Simulation summary

SnSi4 (space group Cm) was studied in HSE06@PBE (remark: doubtful: the k-points may have missed a band edge, or a crossing of bands), where its theoretical band gap equals 0.80 eV.
In2GaSb3 (space group I-4m2) was studied in DFT (PBEsol), where its formation energy equals -0.08 eV per atom.
Within DFT (PBE), h-BN (under uniaxial strain of -1.6% in the [11-20] direction) (remark: doubtful: the cell may not be fully relaxed) is found to have a hole mass (harmonic mean over directions) of 0.944 m_e.
Within r2SCAN meta-GGA, Al3YO6 (space group R3) is found to have a lattice constant a of 5.019 Å, a lattice constant c of 13.18 Å, a density of 4.606 g/cm³, a mean distance to the nearest neighbour of 1.903 Å, a shortest distance from Al to its first shell of neighbours of 1.850 Å and a longest distance from Al to its first shell of neighbours of 1.974 Å.
Within DFT (PBEsol), ordered PbS0.5Se0.5 (space group P4/mmm) (under uniaxial strain of +1% in the [001] direction) is found to have a volume of 27.3 Å³ per atom.
ordered LuGa0.5Al0.5O3 (space group R3) was studied in MACE-MPA-0 (machine-learned potential) (remark: without LO-TO splitting), where its highest zone-center phonon equals 657 cm⁻¹.
Within DFT (PBE), CO2 (space group P63/mmc) (remark: doubtful) is found to have a hole mass (harmonic mean over directions) of 1.138 m_e.
MnFeCo2Ni4 (space group Pmm2) was studied in MACE-MPA-0 (machine-learned potential), where its bulk modulus equals 180 GPa.
Within PET-OMat-S (machine-learned potential), CoRu (space group R-3m) (remark: not the ground state) is found to have an energy relative to the Cmmm structure of -193.9 meV/atom.
Within DFT (PBEsol), a freestanding sheet of InCuTe2 is found to have an ionization energy of 4.70 eV.
Within RPBE, GaInN2 (space group R-3m) is found to have a theoretical smallest direct gap of 0.531 eV. In experiments on In0.5Ga0.5N (alloy, wurtzite, P63mc), the band gap is 1.75 eV (film, 295 K, optical absorption).
Ge2SbAlSe5 (space group P3m1) was studied in DFT-LDA (remark: doubtful: the gap is so narrow that the bands may be crossed or inverted), where its theoretical band gap equals 0.14 eV.